Crystal, Space group, System, Functional, Remark, Result, observed
KS4SiYb, P21, -, HSEsol, -, local spin moment on Yb 0.96 μB, -
perovskite F3KMg, -, on the r2SCAN structure, G0W0@r2SCAN, -, calculated Eg 12.42 eV, -
OsO2, P42/mnm, -, revPBE+D3, -, formation energy -0.76 eV atom⁻¹, formation enthalpy = -70.4 kcal/mol (298 K)
monazite-type CrO4Pb, -, -, r2SCANh, -, calculated minimum direct band gap 2.87 eV, band gap = 2.3 eV
bixbyite Gd2O3, -, -, B3LYP, -, unit cell dimension a 10.897 Å, "a = 10.812 Å (C-rare earth (bixbyite), not the stable form)"
Mn2O4Zn, I41/amd, -, vdW-DF3-opt2, in its own antiferromagnetic order, net magnetic moment μ 0.00 μB per atom, -
AlCaN3Si, Cc, -, BEEF-vdW, -, calculated Eg 3.51 eV, "AlCaN3Si (orthorhombic, Cmc21): band gap = 4.91 eV"
monoclinic CuF2, P21/c, -, revPBE, in its own antiferromagnetic order, net magnetic moment μ 0.00 μB per atom, -
double perovskite Ba2MgWO6, Fm-3m, -, DFT-r2SCAN, -, atomic volume 13.3 Å^3/atom, volume = 13.35 Å³/atom (diffraction)
cubic perovskite BaIrO3, -, -, PBE0, -, formation energy -1.52 eV atom⁻¹, -
Er3Al5O12, Ia-3d, -, revPBE, -, unit cell dimension a 12.123 Å, a = 11.962 Å (garnet)
Ba2InTe5Y, Cmc21, on the r2SCAN+rVV10 structure, "r2SCAN+rVV10 with independent particles and HSE06's gap, where absorption reaches 1 per μm", -, "calculated Eg,opt 1.53 eV", "band gap = 1.36 eV (powder, diffuse reflectance)"
wakefieldite (O4VY), -, -, revPBE+D3, "of the electrons alone, at long wavelengths", refr. index 2.05; Δn 0.200, "refractive index = 1.97 (at 800 nm), size of the birefringence = 0.2225 (single crystal, at 633 nm, 298 K)"
O3SeZn, Pbca, -, DFT-r2SCAN, -, unit cell dimension a 6.223 Å; cell parameter along the b axis 11.992 Å; c lattice constant 7.252 Å, "a = 6.225, b = 11.976, c = 7.188 Å (diffraction, on the paper's own axes)"
Bi3ClO4, C2/c, -, DFT (LDA), -, atomic volume 16.6 Å^3/atom, "volume = 18.66 Å³/atom (293 K, diffraction)"
CeP2S7Tl2, P21/c, on the r2SCAN+rVV10 structure, DFT-HSE06, -, calculated Eg 3.12 eV, -
zinc-blende SeZn, -, on the r2SCAN structure, "r2SCAN with independent particles and G0W0's gap, at long wavelengths", -, refr. index 2.41; Δn 0.000, "refractive index = 2.6 (cubic, single crystal, at 633 nm)"
Cr2O4Si, Fddd, -, revTPSS, in its own antiferromagnetic order, net magnetic moment μ 0.00 μB per atom, -
Zn2Mo3O8, P63mc, -, B3LYP, -, calculated Eg 3.29 eV, "band gap = 1.75 eV (polar hexagonal A2Mo3O8 (kamiokite type), single crystal, optical transmittance)"
HoNiSb, F-43m, -, MS2, -, atomic volume 20.2 Å^3/atom, volume = 20.74 Å³/atom (diffraction)
triclinic S2SbTl, -, on the r2SCAN+rVV10 structure, QSGW with the vertex, -, calculated Eg 2.28 eV, "band gap = 1.42 eV (thermal gap, conductivity vs temperature)"
rutile-type F2Ni, -, -, DFT-r2SCAN, -, elastic stiffness coefficient c33 223 GPa; elastic stiffness coefficient c44 44.4 GPa; elastic stiffness coefficient c66 104 GPa, "C33 = 220.8 GPa (300 K, ultrasonic pulse superposition), C44 = 46.5 GPa (300 K, ultrasonic pulse superposition), C66 = 99.4 GPa (300 K, ultrasonic pulse superposition)"
rock-salt CsH, Fm-3m, -, AM05, -, unit cell dimension a 6.399 Å, "a = 6.39 Å (powder, 300 K)"
cubic O7P2Si, Pa-3, -, RPBE, -, atomic volume 11.8 Å^3/atom, O7P2Si (P21/c): volume = 10.88 Å³/atom (diffraction)